Computed values

TaWS4 in P-6m2 / LDA / density of states within about 0.4 eV of the Fermi level: 0.333 states/eV per atom
AlP (aluminum phosphide) in I-4m2, germanium dopant on a phosphorus site, (001)-oriented, in-plane biaxial strain of -0.8%, 1 of 27 sites doped / PBE0 / theoretical widest gap near the Fermi level: 1.166 eV / theoretical gap between filled and empty levels: 0.910 eV / net spin moment of the cell: 1 μB / largest spin moment on one atom: 0.235 μB [measured: undoped AlP (zincblende, F-43m): band gap 2.45 eV (298 K, indirect)]
CsCl-type ruthenium monosilicide in Pm-3m / AM05 (remark: doubtful) / density of states within about 0.4 eV of the Fermi level: 0.148 states/eV per atom
BiSbSeTe2 in R3m, sheet, 3 layers / LDA (remark: doubtful) / ionization potential: 5.07 eV
ordered SnS1.75Se0.25 in R3m / HSE06@PBE / theoretical widest gap near the Fermi level: 1.640 eV / theoretical gap between filled and empty levels: 1.640 eV
Mg2GeSiN4 in Pc, S substituting for N (site 1 of 4), 12.5% S / r²SCAN / net spin moment of the cell: 0.980 μB / largest spin moment on one atom: 0.130 μB
ordered Mo0.25W0.75Se0.5Te1.5 in Pmm2 / PBE (remark: doubtful) / hole mass (harmonic mean over directions): 0.584 m_e
ordered Sc0.5In0.25Al0.25N(11-20) surface in R-3m, 4.7 Å thin film / PET-OMat-S (machine-learned potential) / surface energy: 2.24 J/m²
As4P3I3 in Cm, sheet, 2 layers / PBE+D4 (remark: doubtful) / electron affinity: 5.19 eV
orthorhombic calcium zirconate / rigid-ion Morse (force field) / volume: 12.9 Å³ per atom [measured: volume 12.87 Å³/atom (diffraction)]
Cd1 Pb2 S2 Se1 in P3m1, bismuth dopant on a cadmium site, 1 in every 4 substituted / r²SCAN (remark: doubtful: it includes the strain energy of another functional's geometry) / substitution energy: 1.30 eV
Ta4Mo2SiCN4 in Imm2 / PBEsol (remark: doubtful: it includes the strain energy of another functional's geometry) / energy of mixing from Ta2MoCN2 and Ta2MoSiN2 in the Amm2 structure: 165.8 meV/atom
TiSe (titanium monoselenide) in Pnma / PET-OMat-S (machine-learned potential) / volume: 17.6 Å³ per atom [measured: volume 17.56 Å³/atom (diffraction)]
delafossite CuRhO2(11-20) surface, 9.2 Å thin film / PBEsol / ionization potential: 4.60 eV
ordered Hf0.5Zr0.5S2 in Cmmm / PBE / density: 4.757 g/cm³ / mean distance to the nearest neighbour: 2.525 Å / lattice constant a: 8.644 Å / lattice constant b: 8.657 Å / lattice constant c: 3.713 Å / mean distance from S to its 3 nearest neighbours: 2.555 Å
scheelite-type NaO4I in I41/a / PET-MAD-S 1.6 (machine-learned potential) / volume: 13.9 Å³ per atom [measured: volume 14.18 Å³/atom (diffraction)]
O4 Pb1 Si1 in Pmn21 / PBE (remark: doubtful: it includes the strain energy of another functional's geometry) / formation energy: -1.35 eV per atom
alpha-SnSe in Pnma / rev-vdW-DF2 / mean electron effective mass: 0.15 electron masses
VCoSi in F-43m, As substituting for Si, 1 in 8 / PBE / substitution energy: 0.48 eV
Cu6 Ni1 Pt1 in P4/mmm, gallium dopant on a nickel site, 1 in every 4 substituted / SevenNet-l3i5 (machine-learned potential) / substitution energy: -0.36 eV
Ge3 Si2 Sn1(11-20) surface in P3m1, 8.1 Å film with H-terminated surfaces / revPBE (remark: doubtful: it includes the strain energy of another functional's geometry) / surface energy relative to the bulk and H2 molecules: 0.098 J/m²
BaMnO3 (barium manganite) in P63mc, neutral manganese vacancy, 30-atom supercell, referenced to the pure elements / PW91 (remark: doubtful: it includes the strain energy of another functional's geometry) / formation energy: 5.06 eV
Ga1 In1 Mg1 O4 in R3m, lithium dopant on a magnesium site, 1 in every 4 substituted / PBE / lattice constant a: 3.387 Å / lattice constant c: 25.53 Å / mean distance from the doped site to its 4 nearest neighbours: 2.039 Å / change in volume per atom: -0.016 %
α-calcium pentafluoroaluminate, neutral interstitial oxygen, 28-site supercell / PBEsol / theoretical widest gap near the Fermi level: 3.343 eV / theoretical gap between filled and empty levels: 3.343 eV
La2O3 (lanthana) in P6/mmm, nitrogen dopant on an oxygen site, (0001)-oriented, in-plane biaxial strain of +2%, 1 of 18 sites doped / PBE+D3 (remark: doubtful: it includes the strain energy of another functional's geometry) / substitution energy: 4.95 eV
ordered Sc0.6In0.4N in Immm / B3LYP+D3(BJ) / theoretical widest gap near the Fermi level: 2.698 eV / theoretical gap between filled and empty levels: 2.698 eV
ordered TiPtGe0.5Si0.5(11-20) surface in R3m, 6.2 Å thin film / r²SCAN / work function: 4.27 eV
ordered Ga0.25Al0.75P0.25As0.75(11-20) surface in R3m, 10.0 Å thin film / PBE / surface energy: 0.70 J/m²
Ag2 Ge1 Se6 W1 in R3, neutral silver vacancy (site 2 of 2), 30-site supercell / PBEsol / mean outward shift of the defect site's first shell of neighbours: -0.099 Å / largest shift of a host atom: 0.150 Å
ordered SnS1.5Se0.5 in Cm, neutral antisite sulfur on the selenium sublattice (site 2 of 2), 24-atom supercell, referenced to the pure elements / rev-vdW-DF2 / formation energy: -0.30 eV
I2 Mo1 P2 Re1 in Pmc21 / optB86b-vdW / volume: 21.9 Å³ per atom
Si8 Ta1 W3 in P4/mmm / r²SCAN / lattice constant a: 4.561 Å / lattice constant c: 7.891 Å